Calculated properties

* rhombohedral ordered InP₀.₇₅Sb₀.₂₅ (R3m): rev-vdW-DF2 lowest optical phonon at the zone centre (negative if imaginary) 23.71 cm⁻¹
* monoclinic Sr₄BeCdP₂As₂ (Pm): r²SCAN electron effective mass 0.77 electron masses
* hexagonal trimanganese silicide (Mn₃Si) (P6₃/mmc): SevenNet-0 (machine-learned potential) (remark: not the ground state) bulk modulus 143 GPa
* trigonal ordered In₀.₅Al₀.₅P (P3m1): LDA computed band gap 1.33 eV; vs expt.: In0.5Al0.5P (alloy, F-43m): smallest direct gap = 2.69 eV (film, 5 K)